Simulation summary

formula & symmetry & case & measured & method & result \\
\hline
monoclinic IrO$_3$F & P2$_1$/c & - & - & r2SCAN+rVV10 & formation enthalpy -0.9 eV/atom \\
Zr4O & Cmce & (221) surface & - & DFT (r2SCAN) & work function φ 3.6 eV \\
monoclinic NiSiB$_2$O$_6$ & C2/c & - & - & r2SCAN+U & net spin moment 0.0 Bohr magnetons per atom \\
orthorhombic LaRhSb (lanthanum rhodium antimonide) & Pnma & - & - & DFT (r2SCAN) & net spin moment 0.0 Bohr magnetons per atom \\
GdCuZn2Cr8S16 & R3m & - & - & DFT (r2SCAN) & cell volume per atom 18 A^3/atom \\
orthorhombic Sr$_4$AlTaO$_8$ (strontium aluminum tantalum oxide) & Cmmm & - & - & DFT (r2SCAN) & D$_{calc}$ 6.02 g/cm³; decomposition energy ΔE$_d$ (compound minus competing phases) -6 meV per atom; energy of cohesion 6.23 eV/atom \\
B1 scandium monoarsenide & - & - & formation enthalpy -268 kJ/mol (298 K, thermochemical tables) & r2SCAN+rVV10 & formation enthalpy -1.6 eV/atom \\
hexagonal zirconium(III) nitride & P6$_3$/mmc & - & ZrN (Fm-3m): bulk modulus 248 GPa & DFT (r2SCAN) & bulk modulus B$_0$ 258 GPa \\
CoMnBO5 & P21/c & - & - & r2SCAN+U & computed band gap E$_g$ 1.3 eV \\
rhombohedral Mn$_2$O$_2$(SO$_4$) & R3m & - & - & r2SCAN+U & D$_{calc}$ 3.19 g/cm³; decomposition energy ΔE$_d$ (compound minus competing phases) 169 meV per atom; N(E$_F$) 0.09 per eV per atom \\
monoclinic AgBi$_2$SbO$_6$ & Pm & - & - & r2SCAN+rVV10 & cell volume per atom 14 A^3/atom \\
Sr2CrOsO6 & R-3 & element: Cr & - & r2SCAN+U+V (U and V by linear response) & largest magnetic moment on any atom calculated with r2SCAN+U+V 2.41 μB \\
orthorhombic BaNi$_2$HfO$_6$ (barium nickel hafnium oxide) & Pmna & - & - & r2SCAN+U & D$_{calc}$ 7.17 g/cm³; decomposition energy ΔE$_d$ (compound minus competing phases) 96 meV per atom; N(E$_F$) 0.25 per eV per atom \\
Pa2SiC2 & I4/mmm & - & - & DFT-PBEsol & bulk modulus B$_0$ 175 GPa \\
BiCrGeO5 & P212121 & - & - & r2SCAN+U+rVV10 & D$_{calc}$ 7.38 g/cm³; decomposition energy ΔE$_d$ (compound minus competing phases) 3 meV per atom \\
monoclinic Mg$_2$Ti$_2$Se$_5$ (magnesium titanium selenide) & P2$_1$/m & - & - & r2SCAN+rVV10 & net spin moment 0.0 Bohr magnetons per atom \\
rhombohedral BiTeS$_2$ & R3m & spin polarisation off & - & r2SCAN+rVV10 & D$_{calc}$ 6.11 g/cm³; energy of cohesion 3.03 eV/atom \\
monoclinic PdH$_2$S$_4$O$_{14}$ & P2$_1$/c & - & - & r2SCAN+rVV10 & energy gain of the lowest magnetic state found (collinear or noncollinear) over the trial's own order 0.0 meV per magnetic atom; frozen-geometry noncollinear (NCL) energy gain 0.0 meV per magnetic atom; stabilisation energy of non-collinear magnetic order with respect to the lowest-energy collinear order 0.0 meV per magnetic atom; noncoplanar stabilization energy relative to the most stable coplanar or collinear spin configuration 0.0 meV per magnetic atom; E$_{FM}$ − E$_{min}$ (minimum over collinear and non-collinear orders) 0.0 meV per magnetic atom; net magnetization after relaxing the spin orientations 0.09 T \\
AlF3 & P6322 & - & - & DFT (r2SCAN) & decomposition energy ΔE$_d$ (compound minus competing phases) 51 meV per atom \\
rhombohedral Cr$_5$Ge (chromium germanide) & R$\bar{3}$m & - & - & DFT (r2SCAN) & formation enthalpy 0.1 eV/atom \\
cubic Hf$_3$FeCo$_2$N (hafnium iron cobalt nitride) & Fd$\bar{3}$m & double counting: fixed, kelvin: 600 & - & r2SCAN+DMFT at 600 K with a fixed double counting & proportion of states on the magnetic ions at the poorer edge of the DMFT band gap, defined as 0 if the gap is absent or set by a broad band 0.00 % \\
cubic Mo$_3$Mn$_3$C (molybdenum manganese carbide) & Fd$\bar{3}$m & double counting: fixed, bands: pbesol, kelvin: 600 & - & PBEsol+DMFT at 600 K with a fixed double counting, paramagnetic & computed paramagnetic-phase band gap from dynamical mean-field theory 0.0 eV; DMFT mass renormalization 2.30; coefficient of the T-linear electronic heat capacity per formula unit in DMFT 37.1 mJ/(mol K²); maximum persistent local moment μ$_{loc}$ (one Cartesian component, paramagnetic DMFT) 1.38 μB; largest instantaneous local magnetic moment along one axis from DMFT 2.51 μB \\
rhombohedral AlGeSe & R$\bar{3}$m & - & - & r2SCAN+rVV10 & D$_{calc}$ 4.08 g/cm³; decomposition energy ΔE$_d$ (compound minus competing phases) 12 meV per atom; energy of cohesion 4.08 eV/atom \\
monoclinic Fe$_3$N$_2$S & Cc & - & - & DFT (r2SCAN) & net spin moment 0.0 Bohr magnetons per atom \\